Crystal & Space group & expt. & Theory & B$_{0}$ [GPa] \\
\hline
AlGa2PAs2 & Imm2 & - & GFN1-xTB (tight binding) & 59 \\
trigonal Te & - & bulk modulus 23 GPa (298 K) & PBE+D3(BJ) & 37 \\
MoSn2 & P6222 & - & r2SCAN & 136 \\
wurtzite SZn & - & bulk modulus 76 GPa (single crystal) & Stillinger-Weber (force field) & 80 \\
copper gallium scandium oxide Cu$_{2}$GaScO$_{4}$ & P$\bar{3}$m1 & - & SevenNet-0+D3(BJ) (machine-learned potential) & 138 \\
BaSrW2O8 & I-4 & - & LDA & 78 \\
Pt & Fm-3m & bulk modulus 276.4 GPa (300 K) & PBEsol & 285 \\
Ta$_{2}$MoCd intermetallic & Fm$\bar{3}$m & - & PBEsol & 200 \\
indium aluminum antimonide InAl$_{2}$Sb$_{3}$ & P3m1 & - & PBE & 45 \\
tantalum hafnium vanadium carbide TaHf$_{2}$VC$_{2}$ & Cm & - & PET-OMAD-S (machine-learned potential) & 171 \\
lithium yttrium telluride LiYTe$_{2}$ & R$\bar{3}$m & - & PET-OMat-S (machine-learned potential) & 32 \\
CoFe & Pm-3m & bulk modulus 188 GPa (300 K) & EAM (force field) & 188 \\